Calculated properties

Ga₂O₃ in Pnma, No. 62 by r2SCAN+D3(BJ)-ATM -> mean electronic relative permittivity 3.550, long-wavelength refractive index (mean over directions) 1.884 [expt.: Ga2O3 (C2/m): refractive index 1.93; Ga2O3 (β, C2/m): electronic permittivity 3.6]
RbInI₂ in C2/c, No. 15 by DFT-PBEsol -> mean electronic relative permittivity 4.848, long-wavelength refractive index (mean over directions) 2.202
BaPtSi₃ in I4mm, No. 107 by DFT-r2SCAN -> volume 19.7 Å³ per atom
Si2N2O in Cmc21, +3% biaxial strain in the (001) plane by DFT-r2SCAN -> energy relative to the unstrained cell 24.83 meV/atom, mean in-plane stress, positive in tension 11.51 GPa
Ca₂LaBiO₆ in C2/m, No. 12, using the Ca₂LaNbO₆ cell parameters by r2SCAN+D3(BJ)-ATM -> calculated band gap 2.41 eV
AuBiOTe in Cmme, No. 67 by MACE-MPA-0 (machine-learned potential) -> shear modulus (Hill average) 15.11 GPa, Young's modulus (Hill average) 42.19 GPa, Poisson's ratio (Hill average) 0.396, longitudinal speed of sound in a polycrystal 2.923 km/s, transverse speed of sound in a polycrystal 1.214 km/s, elastic Debye temperature 145.4 K
Hf3Se4Te2 in P3m1 by DFT (LDA) -> density of states within about 0.2 eV of the Fermi level 0.213 states/eV per atom
KPtO₆I in P312, No. 149, +0.75% equibiaxial strain in (112̄0) by DFT-r2SCAN (remark: without LO-TO splitting) -> highest zone-center phonon frequency 666 cm⁻¹
LiBeBi in P63mc by DFT-r2SCAN -> lattice thermal conductivity across the c axis at 300 K 5.713 W/(m K)
Al₂SiSe in I4̄2d, No. 122 by revTPSS (remark: doubtful: it includes the strain energy of another functional's geometry) -> formation energy -0.26 eV per atom
SrYAl4 in F-43m, -0.5% biaxial strain in the (110) plane by HSE12s+SOC -> volume 21.6 Å³ per atom
V₄CoAg in P4/mmm, No. 123, using the Ti₄CoAg cell parameters by SevenNet-l3i5 (machine-learned potential) -> lowest optical phonon at the zone centre (negative if imaginary) 60.82 cm⁻¹
Zn5S3SeTe in R3m, +1.5% biaxial strain in the (10-10) plane by BLYP (remark: doubtful: the gap is so narrow that the bands may be crossed or inverted) -> calculated band gap 0.05 eV
CaCdO2 in R-3m by DFT-r2SCAN -> static dielectric constant 15.3
Mg4ZnCdO6 in C2/m by N12 -> hole mass (harmonic mean over directions) 1.116 m_e
YAlWO₆ in P312, No. 149 by DFT-PBEsol -> elastic Debye temperature 511.3 K
Pt₂CuGa in P4/mmm, No. 123 by OFR2 -> density of states within about 0.2 eV of the Fermi level 0.197 states/eV per atom, mean Fermi velocity 5.689 10⁵ m/s
Ni4Sn5Ge3 in P-43m, +1.6% uniaxial strain along [001] by r2SCAN+SOC (remark: doubtful) -> density of states within about 0.4 eV of the Fermi level 0.346 states/eV per atom
CaLuSe₂ in R3̄m, No. 166 by DFT-HSE06 (remark: doubtful: it includes the strain energy of another functional's geometry) -> formation energy -1.96 eV per atom
NaCuF₂ in P6₃/mmc, No. 194 by DFT-HSE06 (remark: doubtful: it includes the strain energy of another functional's geometry) -> formation energy -1.91 eV per atom
ordered Ti₀.₇₅Hf₀.₂₅Al₂ in P3m1, No. 156 by BEEF-vdW -> density of states within about 0.4 eV of the Fermi level 0.480 states/eV per atom
Cs2SrCaH6 in Fm-3m by DD-RSH-CAM -> calculated smallest direct gap 5.304 eV
rock-salt VC by DFT-PBEsol -> volume 8.7 Å³ per atom [expt.: volume 9.14 Å³/atom (diffraction)]
Ga₆AlP₃Bi₄ in R3m, No. 160 by DFT-r2SCAN -> density 6.100 g/cm³, mean distance to the nearest neighbour 2.522 Å, lattice constant a 4.218 Å, lattice constant c 72.83 Å, mean distance from the Bi site to its 4 nearest neighbours 2.678 Å